Calculations on Ca₂Ag₃Zn₁₄ intermetallic (space group R3m) with DFT (r2SCAN) yield a formation energy ΔE_cp relative to the most competing phases of 6 meV atom⁻¹.

Calculations on the strontium aluminum sulfide SrAl₂S₄ (space group Fdd2) with DFT (r2SCAN) yield a mass per unit volume of 2.71 g/cm³, a formation energy ΔE_cp relative to the most competing phases of 42 meV atom⁻¹ and an E_coh per atom of 4.63 eV per atom.

With DFT (r2SCAN), we obtain for CsLiSi2 (space group Fd-3m) a mass per unit volume of 2.67 g/cm³, a formation energy ΔE_cp relative to the most competing phases of 16 meV atom⁻¹ and an E_coh per atom of 3.07 eV per atom.

Calculations on the lithium manganese silver phosphide Li₂MnAgP₂ (space group P4/nmm) with DFT (r2SCAN) yield a maximum local moment m_max of 3.86 μ_B, a magnetization of 0.00 T, a magnitude of the spin polarization at the Fermi level of 0.0 % and a lowest energy among non-FM spin configurations, referenced to FM of -451 meV per magnetic atom.

With DFT (r2SCAN), we obtain for maricite NaNiPO₄ (element: Na) an average Na binding energy of 4.08 eV per atom, an average voltage for complete sodium deintercalation of 4.08 V, a relative volume increase over the lattice with all sodium extracted of 21.4 %, an energy above competing phases after complete Na removal of 54 meV atom⁻¹ and a gravimetric energy density as a cathode for Na-ion batteries of 619 Wh/kg.

With DFT (r2SCAN), we obtain for the rubidium lutetium fluoride RbLu₂F₇ (space group P3̄1c) an atomic volume of 16 Å3/atom.

Calculations on the lithium gold chloride Li₂AuCl₃ (space group P2/c) with DD-r2SCANH with spin-orbit coupling yield a calculated bandgap of 4.7 eV.

Calculations on RbLi₂Bi intermetallic (space group Fm3̄m) with DFT (r2SCAN) yield a mass per unit volume of 4.76 g/cm³, a formation energy ΔE_cp relative to the most competing phases of 135 meV atom⁻¹ and an E_coh per atom of 2.02 eV per atom.

Calculations on NbSe₂I₂ (space group P1̄) with r2SCAN+rVV10 yield a net magnetization of 0.0 Bohr magnetons per atom.

With r2SCAN+rVV10, we obtain for the cesium lithium cadmium telluride CsLiCd₂Te₃ (space group P222₁) a net magnetization of 0.0 Bohr magnetons per atom.

With DFT-PBE, we obtain for USbS (space group I4/mmm) a ΔE_f of -0.9 eV per atom.

Calculations on the titanium zinc carbide Ti₃ZnC (space group Pm3̄m) with DFT (r2SCAN) yield an atomic volume of 14 Å3/atom.

Calculations on Li₂Al₂SeSCl₄ (space group C2) with r2SCAN+rVV10 yield a mass per unit volume of 2.34 g/cm³ and an E_coh per atom of 3.89 eV per atom.

Calculations on Li₃SbO₄ (space group P2/c) with the RPA on the volume (on PBEsol's orbitals) yield a RPA atomic volume of 9.43 Å3/atom. Experiment gives it a volume of 9.49 Å³/atom (293 K, diffraction).

Calculations on TmNbO4 (space group C2/c) with DFT-PBE yield an atomic volume of 12 Å3/atom.

With r2SCAN+rVV10, we obtain for the manganese copper bismuth antimonide Mn₇Cu₂Bi₆Sb₂ (space group P3̄m1) a maximum local moment m_max of 4.04 μ_B, a magnetization of 0.83 T, a magnitude of the spin polarization at the Fermi level of 52 % and a lowest energy among non-FM spin configurations, referenced to FM of 79 meV per magnetic atom.

Calculations on the magnesium aluminum zirconium nitride MgAl₂ZrN₄ (space group R3m) with DFT (r2SCAN) yield an atomic volume of 11 Å3/atom.

With DFT-PBE, we obtain for Y2Rh3Sn5 (space group Cmc21) a mass per unit volume of 8.37 g/cm³, a formation energy ΔE_cp relative to the most competing phases of -19 meV atom⁻¹, an E_coh per atom of 4.85 eV per atom and a DOS at E_F of 0.45 per eV per atom.

Calculations on Mg4TlBi3 (space group P4/mmm) with DFT (r2SCAN) yield an atomic volume of 31 Å3/atom.

With DFT (r2SCAN), we obtain for AlPO₄ (space group C222) an atomic volume of 23 Å3/atom. Experimentally, AlPO4 (P3121) has a volume of 12.89 Å³/atom (diffraction).

With r2SCAN+rVV10, we obtain for the lutetium chromium selenide LuCrSe₃ (space group Fddd) a ΔE_f of -1.4 eV per atom.

Calculations on the barium gold fluoride BaAu₂F₈ (space group P1̄) with DFT (r2SCAN) yield a net magnetization of 0.0 Bohr magnetons per atom.

Calculations on the hafnium bromide HfBr₄ (space group P2/c) (no spin) with DFT-PBE yield a ΔE_f of -1.4 eV per atom. As measured, HfBr4 (cubic, Pa-3) has a formation enthalpy of -766.1 kJ/mol (298 K).

With DFT (r2SCAN), we obtain for Na₂Sr(AsO₄)F (space group I4/mcm) a ΔE_f of -2.4 eV per atom.